When the (11-20) surface of ferroelectric LiNbO3 (R3c) (10.3 Å film) is calculated with HSE06@PBE, the ionization energy is 8.15 eV.

Experiment gives Bi2O2Se (I4/mmm) an ionisation energy of 5.1 eV (n-type, valence band level). When the (101) surface of Bi2O2Se (I4/mmm) (7.3 Å film) is calculated with LDA, the ionization energy is 4.95 eV.

We ran rev-vdW-DF2 on a freestanding sheet of rhombohedral GeSiO3 (R-3, rhombohedral) (2-layer stack) and found that its ionization energy is 5.67 eV.

We ran RPBE on a (11-20)-oriented surface of trigonal ordered InP0.5Sb0.5 (P3m1, trigonal) (slab thickness = 4.4 Å) and found that its ionization energy is 4.99 eV.

When a (100)-oriented surface of orthorhombic InGaAlSb3 (Imm2, orthorhombic) (slab thickness = 8.9 Å) is calculated with PBEsol+D3, the ionization energy is 4.53 eV.

When a (010)-oriented surface of monoclinic TaNbO5 (P2_1/m, monoclinic) (slab thickness = 3.8 Å) is calculated with GGA-PBE, the ionization energy is 6.71 eV.

We ran LAK on a (110)-oriented surface of zinc-blende TiC (slab thickness = 11.6 Å) and found that its ionization energy is 3.72 eV.

When the (110) surface of GaP (F-43m) is measured, the ionisation energy is 6.01 eV ((110) face). When a (110)-oriented surface of GaP (slab thickness = 17.5 Å) is calculated with rSCAN, the ionization energy is 5.64 eV.